Simulation summary

At the r2SCAN meta-GGA level, MgCa₂F₆ (space group #162) shows a mh* (harmonic average over directions) of 2.209 m_e.
At the DFT (PBEsol) level, CsH₂I (space group #59) (biaxial ε∥ = +1.6%, (001) plane) shows an atomic volume of 30.3 Å³/atom.
According to HSE06 hybrid DFT, ZrMo₄ (space group #166) (remark: without LO-TO splitting) has a maximum zone-center phonon frequency (no LO-TO splitting) of 256 cm^-1.
According to AM05, Ca₂LaTaO₆ (space group #12) has an atomic volume of 14.2 Å³/atom.
According to PET-OMat-S (machine-learned potential), LaAu₂ZnGe (space group #119) has a formation enthalpy of -0.58 eV per atom.
According to MACE-MPA-0 (machine-learned potential), Ti₃Ir₂NiAl₃ (space group #189) (biaxial ε∥ = +1.5%, (0001) plane) has a total energy per atom referenced to zero strain of 4.716 meV atom⁻¹ and a mean in-plane stress σ∥ (positive = tensile) of 3.357 GPa.
According to TPSSh, CsRbGeCl₄ (space group #107) (-1% uniaxial deformation along [110]) has an atomic volume of 33.3 Å³/atom.
According to PET-OMAD-S+D3(BJ) (machine-learned potential), BaSWO6 (space group P3) has a VRH shear modulus G of 20.43 GPa, an aggregate Young's modulus Y (VRH) of 53.99 GPa, a C11 of 89.79 GPa, a C12 of 58.17 GPa, a C13 of 35.41 GPa and a C33 of 50.68 GPa.
According to DFT (PBEsol), chromium(II) selenide (space group #194) (remark: not the ground state) has a DOS within ~0.2 eV of EF of 0.776 states/eV per atom, an average vF of 3.457 10⁵ m/s, a DOS spin polarization near EF of 40.86 % and a largest on-site spin moment of 3.123 Bohr magnetons. Experiment gives it an ordered moment of 2.9 μB (powder, for Cr, in the basal plane, neutron diffraction).
At the HSE06 hybrid DFT level, CdZn₃Se₂Te₂ (space group #6) ((010) plane strained biaxially by -3.6%, remaining dimensions unchanged) shows a theoretical direct band gap of 1.638 eV and a mean in-plane stress σ∥ (positive = tensile) of -5.030 GPa.
At the r2SCAN meta-GGA level, delafossite AgAlO2 (space group R-3m) (-2.25% uniaxial strain along [1-100]) shows a cell parameter along the c axis of 18.42 angstrom, a density of 6.388 g cm⁻³, a mean nearest-neighbour (NN) spacing of 1.943 angstrom, a smallest first-neighbour distance of oxygen of 1.888 angstrom, a maximum distance from O to its first-shell neighbors of 2.110 angstrom and an average transverse strain of 0.430 %. In the lab, unstrained AgAlO2 (R-3m) shows a = 2.89, c = 18.27 Å.
At the DFT (PBEsol) level, Ta₂W (space group #12) shows a DOS within ~0.2 eV of EF of 0.913 states/eV per atom.
According to PET-MAD-S 1.6 (machine-learned potential), Nb₆RuSn (space group #200) has an atomic volume of 17.8 Å³/atom.
According to PET-OMAD-S (machine-learned potential), Sc₃AuGa₂AlGe₂ (space group #38) has a K0 of 93 GPa.
At the MACE-MPA-0 (machine-learned potential) level, Au2HgGeS2Te2 (space group Fmm2) (remark: without LO-TO splitting) shows a maximum zone-center phonon frequency (no LO-TO splitting) of 283 cm^-1.
According to GW (G₀W₀@r2SCAN), TlAlPAs (space group #8) has a theoretical bandgap energy of 0.89 eV.
At the HSE12s+SOC level, In₃Al₂As₃Sb₂ (space group #160) (biaxial ε∥ = -1.5%, (10-10) plane) shows an atomic volume of 28.1 Å³/atom.
According to r2SCAN meta-GGA, SrHgIn2Ge (space group I4mm) (-1.6% biaxial strain in the (110) plane) has a DOS within ~0.2 eV of EF of 0.280 states/eV per atom, a total energy per atom referenced to zero strain of 2.241 meV atom⁻¹ and a mean in-plane stress σ∥ (positive = tensile) of -0.992 GPa.
According to r2SCAN+rVV10, Co₆In₂CN (space group #225) has an atomic volume of 11.1 Å³/atom.
At the PET-MAD-S 1.6 (machine-learned potential) level, GaAl2B2N5 (space group Cm) shows an atomic volume of 8.6 Å³/atom.
According to BLYP, L12 CrPd₃ (space group #221) (remark: not the ground state) has a total magnetic moment per atom of 0.77 μ_B/atom.
At the AM05 level, KTl₂InF₄ (space group #6) (remark: doubtful) shows a mh* (harmonic average over directions) of 2.527 m_e.
At the r2SCAN meta-GGA level, SnSiP₂ (space group #122) (using the ZnSiP₂ cell parameters) shows a mean nearest-neighbour (NN) spacing of 2.230 angstrom and an average distance from the Sn site to its 4 nearest neighbors of 2.509 angstrom.
At the MACE-MPA-0 (machine-learned potential) level, CuPt-ordered Ga₂PAs (biaxial ε∥ = +1%, (0001) plane) shows an atomic volume of 22.5 Å³/atom.
At the rVV10 level, Zr₂PbGeS₆Se₂ (space group #8) (biaxial ε∥ = -0.5%, (100) plane) shows a theoretical bandgap energy of 0.51 eV.
According to HSEsol, CdPb₃Se₄ (space group #221) has a transverse sound velocity vt of the polycrystalline aggregate of 1.944 km/s and a Debye temperature (elastic) of 215.3 K.
At the r2SCAN+rVV10 level, Pb₂Zn₄S₅Se (space group #160) shows a formation enthalpy of -0.75 eV per atom.
According to DFT (PBEsol), InGaSSe₂ (space group #9) ((010) plane strained biaxially by -1.5%, remaining dimensions unchanged) has a lowest zone-center optical phonon frequency (negative if imaginary) of 45.92 cm^-1.
At the PET-OMAD-S (machine-learned potential) level, ScIn₂AlN₄ (space group #166) (at p = 2 GPa) shows an atomic volume of 11.0 Å³/atom.
At the DFT (PBEsol) level, MgO (space group P63mc) (remark: without LO-TO splitting) shows a maximum zone-center phonon frequency (no LO-TO splitting) of 681 cm^-1. Measurements on MgO (rocksalt, Fm-3m) find a highest zone-centre phonon of 396 cm⁻¹ (single crystal, 300 K, infrared spectroscopic ellipsometry).
At the HSE06 hybrid DFT level, Na₂LiSbS₄ (space group #111) shows a theoretical direct band gap of 4.118 eV.
According to r2SCAN meta-GGA, MoSi2-type Zr₂Pd has a lowest zone-center optical phonon frequency (negative if imaginary) of 116.0 cm^-1.